Calculated properties

Ir3B2 (Fdd2), (010) surface, 6.0 Å film by HSE06 hybrid DFT (remark: doubtful: it includes the strain energy of another functional's geometry) => surface energy per unit area 2.97 J m-2
AlCuMnPt (#216), (110) slab, film thickness 10.6 Å by SevenNet-0 (machine-learned potential) => surface energy per unit area 1.21 J m-2
Pb3S2Se3Sn2 (#160), (11-20) slab, film thickness 8.4 Å by r2SCAN meta-GGA (remark: doubtful: the cells may differ in a second way, such as a distortion that only some of them made, so their differences needn't come from the stated change) => surface energy per unit area 0.20 J m-2
scheelite F4LiLu by DFT (PBEsol) => highest Γ-point phonon frequency of the simulation cell 478.8 cm^-1
I3Pu (#63), 2D sheet, 2L by MVS => CBM depth below vacuum 4.45 eV
PtSe4Te (#2), 2D sheet, 2L by optB88-vdW => ionization energy 5.27 eV
Hf2Zr2S5Te3, sheet by r2SCAN meta-GGA => DOS near EF (about ±0.4 eV) 0.140 states/eV per atom
HfS3 (P21/m) by DD-r2SCANH => calculated largest spacing between adjacent energy levels near the Fermi level 2.273 eV, calculated energy of the lowest unoccupied state relative to the highest occupied state 2.273 eV [experimental value: band gap 2.45 eV (monoclinic P2_1/m, single crystal, UV-VIS absorption)]
As2BaCrCu (#119), (100) slab, film thickness 8.1 Å by HISS (remark: doubtful: it includes the strain energy of another functional's geometry) => surface energy per unit area 0.87 J m-2
TiAl3-type InPd3 (#139), palladium-site scandium (Sc_Pd) (site 2 of 2), 1 out of 24 by optPBE-vdW => DOS near EF (about ±0.4 eV) 0.436 states/eV per atom
ordered Mg0.25Cd0.75Te (#38), cadmium-site bismuth (Bi_Cd) (site 1 of 2), 8.33% Bi substitution by DFT-LDA (remark: doubtful) => net spin magnetic moment per cell 0.337 μ_B, highest spin moment of any atom 0.094 μ_B
CoTi2 (#140), neutral titanium-on-cobalt antisite (Ti_Co), supercell of 24 atoms by DFT (PBEsol) => DOS near EF (about ±0.4 eV) 1.397 states/eV per atom